Within DFT (PBE), Pd6GeSi2 (space group P-6) is found to have a heat of formation of -0.65 eV per atom.
K5SeCl3 (space group #189) was studied in PET-OMAD-S (machine-learned potential), where its heat of formation equals -1.48 eV per atom.
Within AM05, Ta3NiSi4 (space group Pm) is found to have a heat of formation of -0.44 eV per atom.
W3ReS6Se2 (space group #156) was studied in PBE+D3(BJ), where its heat of formation equals -0.73 eV per atom.
Within RPBE, AgCuIn (space group #156) (remark: doubtful: it includes the strain energy of another functional's geometry) is found to have a heat of formation of 0.11 eV per atom.
Within DFT (PBEsol), ordered BaZr0.5Ti0.5O3 (space group #123) is found to have a heat of formation of -3.33 eV per atom.
Within DFT (PBEsol), HfTa3Cr2C6 (space group #5) (spins ferromagnetic) is found to have a heat of formation of -0.41 eV per atom.
ScAlP2 (space group #156) was studied in DFT-LDA, where its heat of formation equals -0.73 eV per atom.
ordered Na0.5Li0.5NbO3 (space group #155) was studied in MACE-MPA-0 (machine-learned potential), where its heat of formation equals -2.57 eV per atom.
La2LuAlO6 (space group #12) was studied in PBE+D3, where its heat of formation equals -3.37 eV per atom.
CaCuOTe (space group #47) was studied in DFT (PBEsol), where its heat of formation equals -0.72 eV per atom.
Within DFT-LDA, MnTe2 (space group #205) (remark: doubtful: it includes the strain energy of another functional's geometry) is found to have a heat of formation of -0.01 eV per atom. Experimentally, MnTe2 (Pa-3) has a formation enthalpy of -125 kJ/mol (at 298 K, from electromotive forces at 300–450 K).
Within DFT (PBEsol), Pb2HfTaO6 (space group #225) is found to have a heat of formation of -2.38 eV per atom.
NaTi6Cr2O13 (space group R-3) was studied in PBE+U, where its heat of formation equals -3.00 eV per atom.
Within r2SCAN+D3(BJ), ordered Sb2Se0.5Te2.5 (space group #1) is found to have a heat of formation of -0.15 eV per atom.
Within PET-OMat-S+D3(BJ) (machine-learned potential), ordered Hg0.25Zn0.75S0.75Se0.25 (space group #156) is found to have a heat of formation of -0.62 eV per atom.
Within SevenNet-l3i5 (machine-learned potential), InB2N3 (space group Cmc21) is found to have a heat of formation of -0.33 eV per atom.
Within DFT-LDA, SnSSe (space group Pc) (remark: doubtful: it includes the strain energy of another functional's geometry) is found to have a heat of formation of -0.29 eV per atom.
SiGeO4 (space group P63mc) was studied in DFT (PBE) (remark: doubtful: it includes the strain energy of another functional's geometry), where its heat of formation equals -2.09 eV per atom.
ordered Ge0.5Si0.5ZrO4 (space group #35) was studied in DFT (PBE), where its heat of formation equals -2.64 eV per atom.
Within DFT (PBE), BaSrZnAs2 (space group #156) (remark: doubtful: it includes the strain energy of another functional's geometry) is found to have a heat of formation of -0.80 eV per atom.
In2Al3NAs4 (space group #8) was studied in DFT (PBE), where its heat of formation equals -0.32 eV per atom.
Within PBE+U, Tl2FeGaF7 (space group #74) is found to have a heat of formation of -2.54 eV per atom.
Pb3P2As4I4 (space group #156) was studied in DFT-LDA (remark: doubtful: it includes the strain energy of another functional's geometry), where its heat of formation equals 0.12 eV per atom.